{"formula": "1T-SiTe2", "sg": "P-3m1", "case": "-2% uniaxial strain along [11-20]", "xc": "HSE06+D3(BJ)", "remark": "without LO-TO splitting", "highest Γ-point phonon frequency [1/cm]": 358}
{"formula": "PbCdSr2S4", "sg": "P2/m", "xc": "PET-OMAD-S (machine-learned potential)", "lowest ω_opt(Γ) (< 0 if imaginary) [1/cm]": 48.08}
{"formula": "Rh3LuB2", "sg": "P6/mmm", "xc": "DFT-PBEsol", "electron-phonon resistivity at 300 K [μΩ-cm]": 30.9}
{"formula": "AgIrTi4", "sg": "P4/mmm", "xc": "hybrid DFT (HSE06)", "formation energy per atom [eV atom⁻¹]": -0.44}
{"formula": "ScGaN2", "sg": "Amm2", "xc": "hybrid DFT (HSE06)", "calculated Eg [eV]": 1.95}
{"formula": "MoScC2", "sg": "P63/mmc", "xc": "DFT-PBEsol", "lowest ω_opt(Γ) (< 0 if imaginary) [1/cm]": 118.6}
{"formula": "B4P3Sb", "sg": "Amm2", "case": "+1.5% [001] uniaxial strain, lateral dimensions fixed", "xc": "HSEsol", "calculated Eg [eV]": 0.92}
{"formula": "TaKO3", "sg": "Cmmm", "measured": "TaKO3 (perovskite, Pm-3m): formation enthalpy = -1408 kJ/mol (powder, calorimetry)", "xc": "DFT (LDA)", "remark": "doubtful: it includes the strain energy of another functional's geometry", "formation energy per atom [eV atom⁻¹]": -2.98}
{"formula": "Ba5In", "sg": "P4/mmm", "xc": "HSE12s", "electronic DOS in a window of about ±0.4 eV centered on the Fermi energy [states/eV per atom]": 1.320}
{"formula": "ScCsS2", "sg": "R-3m", "xc": "DFT-PBEsol", "stiffness matrix element C13 [GPa]": 28.59, "stiffness matrix element C33 [GPa]": 112.0, "stiffness matrix element C44 [GPa]": 31.44, "isotropic Poisson ratio (VRH)": 0.245, "vL (polycrystal) [km s⁻¹]": 4.804, "transverse wave speed cT in a polycrystalline solid [km s⁻¹]": 2.792}
{"formula": "CuZn3Te4", "sg": "P-43m", "case": "-2% biaxial strain in the (110) plane", "xc": "DFT (r2SCAN)", "electronic DOS in a window of about ±0.2 eV centered on the Fermi energy [states/eV per atom]": 0.476, "elastic strain energy [meV atom⁻¹]": 5.878, "mean in-plane normal stress in the tension-positive convention [GPa]": -1.762}
{"formula": "BaS3", "sg": "P-421m", "case": "ε_biax = +1% in the (001) plane", "xc": "DFT (r2SCAN)", "elastic strain energy [meV atom⁻¹]": 1.152, "mean in-plane normal stress in the tension-positive convention [GPa]": 0.826}